First-principles data

When D022 TiAl₃ is calculated with GGA-PBE, the volume per atom is 15.9 A^3/atom.

We ran MACE-MPA-0 (machine-learned potential) on Ba3Zr2TiO9 (P4/mmm) (-0.5% uniaxial strain along [110]) and found that its volume per atom is 14.7 A^3/atom.

We ran rSCAN on KBi2 (Fd-3m) (+1.2% biaxial strain in the (001) plane) (remark: doubtful) and found that its electronic density of states near the Fermi level (within about 0.2 eV) is 0.594 states/eV per atom.

We ran PET-MAD-S 1.6 (machine-learned potential) on Ba₂HfTiSe₆ (Pmm2) and found that its lowest optical-branch frequency at the BZ center (negative for an imaginary mode) is -110.8 cm⁻¹.

When ZnAl2O4 spinel (Fd-3m) (+1.2% biaxial strain in the (001) plane) is calculated with HSE06@PBE, the calculated band gap Eg is 5.89 eV.

We ran rSCAN on an ultrathin sheet of CdCl₂ and found that its enthalpy of formation is -1.36 eV/atom.

We ran GGA-PBE on tetragonal KNbO₃ and found that its a is 3.994 Å, its lattice parameter c is 4.209 Å, its calculated density is 4.452 g/cm^3, its average nearest-neighbour interatomic distance is 2.099 Å, its shortest Nb nearest-neighbour distance is 1.837 Å and its first-shell Nb bond distance (max.) is 2.008 Å. In experiments on it, a = 3.997 Å (tetragonal perovskite). In experiments on KNbO3 (rhombic, Amm2), the density is 4.64 g/cm³.

We ran GGA-PBEsol on K₅AuO₂I₂ (Pbam) and found that its a is 7.126 Å, its b is 13.89 Å, its lattice parameter c is 5.455 Å, its calculated density is 4.171 g/cm^3, its average nearest-neighbour interatomic distance is 2.646 Å and its shortest O nearest-neighbour distance is 2.019 Å. In experiments on it, a = 7.204, b = 14.027, c = 5.511 Å (diffraction, on the paper's own axes).

When GeBi₂Se₂Te₂ (R3m) is calculated with rVV10, the calculated lowest direct band-gap energy E_dir is 0.236 eV.

When WSiGe (P3₂12) (+0.75% uniaxial deformation along [0001]) is calculated with r²SCAN, the a is 4.679 Å, the lattice parameter c is 6.750 Å, the calculated density is 11.08 g/cm^3, the average nearest-neighbour interatomic distance is 2.619 Å, the shortest W nearest-neighbour distance is 2.621 Å and the first-shell W bond distance (max.) is 2.739 Å.

When InTe (P63/mmc) is calculated with LDA, the calculated band gap Eg is 0.16 eV. Measurements on InTe (P63/mmc) find a band gap of 2.1 eV (film, 1 layer, scanning tunnelling spectroscopy).

We ran GGA-PBE on SrNiGe (Pnma) and found that its total magnetic moment per atom is 0.00 μB/atom.